{"formula": "Ga2TeSe", "sg": "P-6m2", "xc": "PBE+D3(BJ)", "remark": "without LO-TO splitting", "highest phonon wavenumber at q = 0 (without LO–TO splitting) [1/cm]": 297}
{"formula": "Lu₂ScZn₉", "sg": "P-3m1", "xc": "PET-OMAD-S (machine-learned potential)", "remark": "without LO-TO splitting", "highest phonon wavenumber at q = 0 (without LO–TO splitting) [1/cm]": 217}
{"formula": "CoAl₂O₄", "sg": "Fd-3m", "xc": "DFT (PBEsol)", "remark": "without LO-TO splitting", "highest phonon wavenumber at q = 0 (without LO–TO splitting) [1/cm]": 752, "measured": "highest zone-centre phonon 755 cm⁻¹ (single crystal, Raman)"}
{"formula": "SiGe", "sg": "P2₁/m", "case": "biaxial ε_∥ = -2.4%, (001) plane", "xc": "CHGNet 0.3.0 (machine-learned potential)", "remark": "without LO-TO splitting", "highest phonon wavenumber at q = 0 (without LO–TO splitting) [1/cm]": 458, "measured": "Si0.5Ge0.5 (diamond-type random alloy, Fd-3m): highest zone-centre phonon 490 cm⁻¹ (film, 300 K, Raman scattering)"}
{"formula": "Mg₂AgGe", "sg": "F-43m", "xc": "DFT (PBE)", "remark": "without LO-TO splitting", "highest phonon wavenumber at q = 0 (without LO–TO splitting) [1/cm]": 233}
{"formula": "CdZnS₂", "sg": "P6₃mc", "case": "+2% (10-10) biaxial strain, out-of-plane dimension fixed", "xc": "DFT (PBEsol)", "remark": "without LO-TO splitting", "highest phonon wavenumber at q = 0 (without LO–TO splitting) [1/cm]": 319}
{"formula": "GeSe", "case": "sheet", "xc": "PW91", "remark": "without LO-TO splitting", "highest phonon wavenumber at q = 0 (without LO–TO splitting) [1/cm]": 229}
{"formula": "RuCo5Cu", "sg": "P-6m2", "xc": "SevenNet-l3i5 (machine-learned potential)", "remark": "without LO-TO splitting", "highest phonon wavenumber at q = 0 (without LO–TO splitting) [1/cm]": 316}
{"formula": "Ba₂ZrPbO₆", "sg": "P4/mmm", "xc": "SevenNet-l3i5 (machine-learned potential)", "remark": "without LO-TO splitting", "highest phonon wavenumber at q = 0 (without LO–TO splitting) [1/cm]": 697}
{"formula": "ScTi₂V", "sg": "Pmm2", "xc": "PET-OMat-S (machine-learned potential)", "remark": "without LO-TO splitting", "highest phonon wavenumber at q = 0 (without LO–TO splitting) [1/cm]": 231}
{"formula": "Cs₂SnI₆", "sg": "Fm-3m", "case": "biaxial ε_∥ = +0.5%, (110) plane", "xc": "MACE-MPA-0 (machine-learned potential)", "remark": "without LO-TO splitting", "highest phonon wavenumber at q = 0 (without LO–TO splitting) [1/cm]": 148}
{"formula": "In₆P₂As₃Sb", "sg": "Cm", "xc": "PET-OMAD-S (machine-learned potential)", "remark": "without LO-TO splitting", "highest phonon wavenumber at q = 0 (without LO–TO splitting) [1/cm]": 307}
{"formula": "ZnTiWO₆", "sg": "Cm", "xc": "PET-OMat-S+D3(BJ) (machine-learned potential)", "remark": "without LO-TO splitting", "highest phonon wavenumber at q = 0 (without LO–TO splitting) [1/cm]": 873}
{"formula": "NiCuAl2", "sg": "P4/mmm", "case": "+2% biaxial strain in the (001) plane", "xc": "MACE-MPA-0 (machine-learned potential)", "remark": "without LO-TO splitting", "highest phonon wavenumber at q = 0 (without LO–TO splitting) [1/cm]": 340}
{"formula": "Al₄PAs₂Sb", "sg": "Pmm2", "xc": "GFN1-xTB (tight binding)", "remark": "without LO-TO splitting", "highest phonon wavenumber at q = 0 (without LO–TO splitting) [1/cm]": 413}
{"formula": "CrMoN₂", "sg": "P6₃/mmc", "xc": "MACE-MPA-0 (machine-learned potential)", "remark": "without LO-TO splitting", "highest phonon wavenumber at q = 0 (without LO–TO splitting) [1/cm]": 599}
{"formula": "MgPb", "sg": "Pmma", "case": "+3% (001) biaxial strain, out-of-plane dimension fixed", "xc": "DFT (PBEsol)", "remark": "without LO-TO splitting", "highest phonon wavenumber at q = 0 (without LO–TO splitting) [1/cm]": 155}
{"formula": "PbSi7C8", "sg": "Pm", "xc": "DFT (PBEsol)", "remark": "without LO-TO splitting", "highest phonon wavenumber at q = 0 (without LO–TO splitting) [1/cm]": 928}
{"formula": "Li₂GeO₃", "sg": "Cmc2₁", "case": "biaxial ε_∥ = +0.5%, (010) plane", "xc": "rigid-ion Morse (force field)", "remark": "without LO-TO splitting", "highest phonon wavenumber at q = 0 (without LO–TO splitting) [1/cm]": 911}
{"formula": "AgAl", "sg": "Pmmn", "case": "-1.2% biaxial strain in the (010) plane", "xc": "EAM (force field)", "remark": "doubtful: it relaxed to a cell whose proportions differ from the given one's by over 8%; without LO-TO splitting", "highest phonon wavenumber at q = 0 (without LO–TO splitting) [1/cm]": 263}
{"formula": "TaTiMo₂", "sg": "Cmm2", "xc": "DFT (PBEsol)", "remark": "without LO-TO splitting", "highest phonon wavenumber at q = 0 (without LO–TO splitting) [1/cm]": 235}
{"formula": "Sr₂TiPbO₆", "sg": "P4/mmm", "xc": "SevenNet-l3i5 (machine-learned potential)", "remark": "without LO-TO splitting", "highest phonon wavenumber at q = 0 (without LO–TO splitting) [1/cm]": 731}
{"formula": "Os₄GeSi₃", "sg": "R3", "xc": "SevenNet-l3i5 (machine-learned potential)", "remark": "without LO-TO splitting", "highest phonon wavenumber at q = 0 (without LO–TO splitting) [1/cm]": 424}
{"formula": "ScIn₂AlO₆", "sg": "R3", "xc": "DFT (PBEsol)", "remark": "without LO-TO splitting", "highest phonon wavenumber at q = 0 (without LO–TO splitting) [1/cm]": 631}
{"formula": "alpha-MoTe₂", "xc": "DFT (LDA)", "remark": "without LO-TO splitting", "highest phonon wavenumber at q = 0 (without LO–TO splitting) [1/cm]": 297, "measured": "highest zone-centre phonon 290 cm⁻¹ (micro-Raman)"}
{"formula": "Pb2SnI6", "sg": "P-3m1", "xc": "rVV10", "remark": "without LO-TO splitting", "highest phonon wavenumber at q = 0 (without LO–TO splitting) [1/cm]": 137}
{"formula": "KNaCl2", "sg": "P-3m1", "xc": "DFT (PBE)", "remark": "without LO-TO splitting", "highest phonon wavenumber at q = 0 (without LO–TO splitting) [1/cm]": 197}
{"formula": "WS2", "case": "sheet, on the lattice of WSe2", "xc": "LAK", "remark": "without LO-TO splitting", "highest phonon wavenumber at q = 0 (without LO–TO splitting) [1/cm]": 408}
{"formula": "zinc-blende GaP", "sg": "F-43m", "xc": "DFT (LDA)", "remark": "without LO-TO splitting", "highest phonon wavenumber at q = 0 (without LO–TO splitting) [1/cm]": 365, "measured": "highest zone-centre phonon 366 cm⁻¹ (300 K, infrared reflectivity)"}
{"formula": "PdAgNiIn", "sg": "P3m1", "xc": "PET-OMat-S (machine-learned potential)", "remark": "without LO-TO splitting", "highest phonon wavenumber at q = 0 (without LO–TO splitting) [1/cm]": 227}
{"formula": "SrInSn", "sg": "Pnma", "xc": "MACE-MPA-0 (machine-learned potential)", "remark": "without LO-TO splitting", "highest phonon wavenumber at q = 0 (without LO–TO splitting) [1/cm]": 116}
{"formula": "CSiO₄", "sg": "F-43m", "xc": "DFT (PBEsol)", "remark": "without LO-TO splitting", "highest phonon wavenumber at q = 0 (without LO–TO splitting) [1/cm]": 1305}